Calculations on CdZnSe2 (space group R3m) with PBE yield a lattice constant a of 4.211 Å, a lattice constant c of 20.80 Å, a density of 5.234 g/cm³, a mean distance to the nearest neighbour of 2.534 Å and a shortest distance from Cd to another atom of 2.642 Å.
Calculations on PdNi6In5 (space group Imm2) (-1% biaxial strain in the (001) plane) with PBEsol yield a lattice constant a of 5.061 Å, a lattice constant b of 8.548 Å, a lattice constant c of 8.960 Å, a density of 8.849 g/cm³, a mean distance to the nearest neighbour of 2.531 Å and a shortest distance from Ni to its first shell of neighbours of 2.491 Å.
Experimentally, ZnIn2S4 (Fd-3m) has a = 10.59 Å (diffraction) and a density of 4.74 g/cm³ (spinel, prepared at 40 kbar and 670 K, quenched). Calculations on cubic ZnIn2S4 (space group Fd-3m, cubic) with LDA yield a lattice constant a of 10.49 Å, a density of 4.865 g/cm³, a mean distance to the nearest neighbour of 2.408 Å, a shortest distance from S to its first shell of neighbours of 2.337 Å and a longest distance from S to its first shell of neighbours of 2.587 Å.
With PBEsol, we obtain for trigonal Cd3S2Se (space group P3m1, trigonal) (at 3 GPa) a lattice constant a of 4.114 Å, a lattice constant c of 10.09 Å, a density of 5.390 g/cm³, a mean distance to the nearest neighbour of 2.502 Å and a mean distance from the Cd site to its 4 nearest neighbours of 2.522 Å.
Calculations on tetragonal ordered Sc0.8Al0.2N (space group I4/mmm, tetragonal) (at 7.5 GPa) with PBE yield a lattice constant a of 3.117 Å, a lattice constant c of 21.84 Å, a density of 4.334 g/cm³, a mean distance to the nearest neighbour of 2.128 Å, a shortest distance from N to its first shell of neighbours of 2.058 Å and a longest distance from N to its first shell of neighbours of 2.278 Å.
Calculations on trigonal AlBN2 (space group P3m1, trigonal) (-3% biaxial strain in the (0001) plane) with r2SCAN yield a lattice constant a of 2.756 Å, a lattice constant c of 18.82 Å, a density of 3.532 g/cm³, a mean distance to the nearest neighbour of 1.650 Å, a shortest distance from N to its first shell of neighbours of 1.518 Å and a longest distance from N to its first shell of neighbours of 1.885 Å.
With LDA, we obtain for monoclinic Cd6S3Se2Te (space group Cm, monoclinic) (+0.5% uniaxial strain along [100]) a lattice constant a of 15.69 Å, a lattice constant b of 4.214 Å, a lattice constant c of 10.01 Å, a density of 5.503 g/cm³, a mean distance to the nearest neighbour of 2.543 Å and a shortest distance from Cd to its first shell of neighbours of 2.489 Å.
Measurements on unstrained Nb5N6 (P63/mcm) find a = 5.193, c = 10.38 Å (diffraction). With LDA, we obtain for hexagonal Nb5N6 (space group P63/mcm, hexagonal) (+1.5% biaxial strain in the (11-20) plane) a lattice constant a of 5.200 Å, a lattice constant c of 10.42 Å, a density of 7.565 g/cm³, a mean distance to the nearest neighbour of 2.134 Å, a shortest distance from Nb to its first shell of neighbours of 2.123 Å and a longest distance from Nb to its first shell of neighbours of 2.180 Å.
With r2SCAN, we obtain for trigonal VNbCN (space group P3m1, trigonal) (-3% biaxial strain in the (0001) plane) a lattice constant a of 2.851 Å, a lattice constant c of 5.350 Å, a density of 7.489 g/cm³, a mean distance to the nearest neighbour of 2.086 Å, a shortest distance from C to its first shell of neighbours of 2.041 Å and a longest distance from C to its first shell of neighbours of 2.164 Å.
Experimentally, unstrained GdNi5 (CaCu5 type, P6/mmm) has a density of 9.07 g/cm³ (X-ray density from lattice constants). Experimentally, unstrained GdNi5 (D2d, P6/mmm) has a = 4.909, c = 3.965 Å. Calculations on GdNi5 (space group P6/mmm) (-3% uniaxial strain along [11-20]) with PBEsol yield a lattice constant a of 4.834 Å, a lattice constant c of 3.926 Å, a density of 9.630 g/cm³, a mean distance to the nearest neighbour of 2.435 Å, a shortest distance from Ni to its first shell of neighbours of 2.340 Å and a longest distance from Ni to its first shell of neighbours of 2.425 Å.
Calculations on monoclinic ordered Sn0.5Ge0.5Sb2Te4 (space group P2/m, monoclinic) (-0.75% uniaxial strain along [100]) with rev-vdW-DF2 yield a lattice constant a of 7.464 Å, a lattice constant b of 4.333 Å, a lattice constant c of 14.01 Å, a density of 6.333 g/cm³, a mean distance to the nearest neighbour of 3.028 Å and a shortest distance from Sb to its first shell of neighbours of 3.015 Å.
Calculations on tetragonal Mg2Cd3Sn3O8 (space group P4mm, tetragonal) with PBE+D3(BJ) yield a lattice constant a of 4.031 Å, a lattice constant c of 15.86 Å, a density of 5.606 g/cm³ and a mean distance to the nearest neighbour of 2.162 Å.
With PBE, we obtain for tetragonal Mg2Ni8P (space group P4/mmm, tetragonal) a lattice constant a of 3.635 Å and a lattice constant c of 9.978 Å.
With PBEsol, we obtain for TaWCN (space group Pmm2) (+1% biaxial strain in the (001) plane) a lattice constant a of 2.876 Å, a lattice constant b of 2.950 Å, a lattice constant c of 5.024 Å, a density of 15.23 g/cm³, a mean distance to the nearest neighbour of 2.213 Å and a shortest distance from Ta to its first shell of neighbours of 2.224 Å.
Calculations on triclinic CaV2P4O14 (space group P-1, triclinic) with PBE+U yield a lattice constant a of 4.873 Å, a lattice constant b of 7.116 Å and a lattice constant c of 7.996 Å.
Calculations on orthorhombic AuIn4 (space group Ccce, orthorhombic) (-1.5% biaxial strain in the (001) plane) with PBE yield a lattice constant a of 6.331 Å, a lattice constant b of 12.20 Å, a lattice constant c of 6.629 Å, a density of 8.512 g/cm³, a mean distance to the nearest neighbour of 2.888 Å and a shortest distance from Au to its first shell of neighbours of 2.888 Å.
Experiment gives unstrained La2O3 (hexagonal, P-3m1) a = 3.937, c = 6.13 Å and a density of 6.565 g/cm³. Calculations on hexagonal La2O3 (space group P-3m1) (+1% uniaxial strain along [0001]) with PBE yield a lattice constant a of 3.928 Å, a lattice constant c of 6.244 Å, a density of 6.484 g/cm³, a mean distance to the nearest neighbour of 2.441 Å, a shortest distance from La to its first shell of neighbours of 2.365 Å and a longest distance from La to its first shell of neighbours of 2.746 Å.
In experiments on CaCN2 (R-3m), a = 3.67, c = 14.85 Å (CsCl2I type) and the density is 2.29 g/cm³ (given as specific gravity). Calculations on rhombohedral CaCN2 (space group R-3m, rhombohedral) with PBE yield a lattice constant a of 3.722 Å, a lattice constant c of 14.87 Å, a density of 2.237 g/cm³ and a mean distance to the nearest neighbour of 1.548 Å.
With PBE, we obtain for MgTiHg6 (space group P-6m2) a lattice constant a of 6.462 Å, a lattice constant c of 4.800 Å, a density of 12.21 g/cm³ and a mean distance to the nearest neighbour of 3.004 Å.
Calculations on orthorhombic TiWO5 (space group Amm2, orthorhombic) with PBE yield a lattice constant a of 3.787 Å, a lattice constant b of 3.825 Å, a lattice constant c of 12.85 Å, a density of 5.564 g/cm³, a mean distance to the nearest neighbour of 1.896 Å and a shortest distance from O to its first shell of neighbours of 1.824 Å.
With PBE, we obtain for trigonal InGa5P3As3 (space group P3m1, trigonal) a lattice constant a of 4.031 Å, a lattice constant c of 19.76 Å, a density of 4.663 g/cm³, a mean distance to the nearest neighbour of 2.430 Å, a shortest distance from As to its first shell of neighbours of 2.475 Å and a longest distance from As to its first shell of neighbours of 2.664 Å.
With PBEsol, we obtain for monoclinic ordered CuIn0.5Al0.5O2 (space group C2/m, monoclinic) (-0.5% biaxial strain in the (001) plane) a lattice constant a of 11.44 Å, a lattice constant b of 3.038 Å, a lattice constant c of 5.439 Å, a density of 5.904 g/cm³, a mean distance to the nearest neighbour of 1.878 Å and a shortest distance from In to its first shell of neighbours of 2.142 Å.
When LiPS3 (C2/m) is measured, a = 11.116, b = 7.007, c = 6.525 Å (powder diffraction, on the paper's own axes). Calculations on monoclinic LiPS3 (space group C2/m, monoclinic) with PBE yield a lattice constant a of 11.30 Å, a lattice constant b of 7.167 Å, a lattice constant c of 6.719 Å, a density of 2.027 g/cm³, a mean distance to the nearest neighbour of 2.148 Å and a β of the conventional cell of 126.2 °.
Calculations on orthorhombic LiCu2F5 (space group Cmcm, orthorhombic) with PBEsol yield a lattice constant a of 3.832 Å, a lattice constant b of 10.29 Å, a lattice constant c of 9.723 Å, a density of 3.968 g/cm³, a mean distance to the nearest neighbour of 1.912 Å and a shortest distance from F to its first shell of neighbours of 1.880 Å.
Calculations on VAsF (space group Cmmm) with PBEsol yield a lattice constant a of 7.101 Å, a lattice constant b of 9.195 Å, a lattice constant c of 2.707 Å, a density of 5.443 g/cm³ and a mean distance to the nearest neighbour of 2.170 Å.
In the lab, CoTe (P63/mmc) shows a = 3.882, c = 5.367 Å (NiAs type) and a density of 8.77 g/cm³ (B8). Calculations on hexagonal CoTe (space group P63/mmc, hexagonal) with PBE yield a lattice constant a of 3.911 Å, a lattice constant c of 5.299 Å, a density of 8.825 g/cm³, a mean distance to the nearest neighbour of 2.618 Å, a shortest distance from Te to its first shell of neighbours of 2.618 Å and a longest distance from Te to its first shell of neighbours of 2.618 Å.
Calculations on monoclinic PtPdTe4 (space group P2/m, monoclinic) (+2% biaxial strain in the (001) plane) with PBEsol yield a lattice constant a of 5.214 Å, a lattice constant b of 4.123 Å, a lattice constant c of 6.895 Å, a density of 9.096 g/cm³, a mean distance to the nearest neighbour of 2.693 Å and a shortest distance from Pt to its first shell of neighbours of 2.676 Å.
With PBE, we obtain for hexagonal Ta2WN3 (space group P-6, hexagonal) (-1.5% uniaxial strain along [0001]) a lattice constant a of 5.220 Å, a lattice constant c of 2.874 Å, a density of 14.39 g/cm³, a mean distance to the nearest neighbour of 2.082 Å, a shortest distance from N to its first shell of neighbours of 2.044 Å and a longest distance from N to its first shell of neighbours of 2.165 Å.
With PBEsol, we obtain for tetragonal Cs2RbI3 (space group I4/mmm, tetragonal) (+3% uniaxial strain along [001]) a lattice constant a of 5.324 Å, a lattice constant c of 23.26 Å, a density of 3.687 g/cm³, a mean distance to the nearest neighbour of 3.765 Å, a shortest distance from Rb to its first shell of neighbours of 3.764 Å and a longest distance from Rb to its first shell of neighbours of 3.792 Å.
With PBE, we obtain for orthorhombic In3AlNSb3 (space group Pmm2, orthorhombic) (+0.5% biaxial strain in the (001) plane) a lattice constant a of 4.326 Å, a lattice constant b of 4.378 Å, a lattice constant c of 12.20 Å, a density of 5.395 g/cm³, a mean distance to the nearest neighbour of 2.590 Å and a shortest distance from In to its first shell of neighbours of 2.366 Å.
With PBE, we obtain for Er3Mn4Si4 (space group Immm) a lattice constant a of 4.021 Å, a lattice constant b of 6.804 Å and a lattice constant c of 13.36 Å.
With PBE, we obtain for K2VAsO6 (space group Fm-3m) (at 9 GPa) a lattice constant a of 7.503 Å, a density of 4.718 g/cm³, a mean distance to the nearest neighbour of 2.021 Å and a mean distance from the As site to its 6 nearest neighbours of 1.858 Å.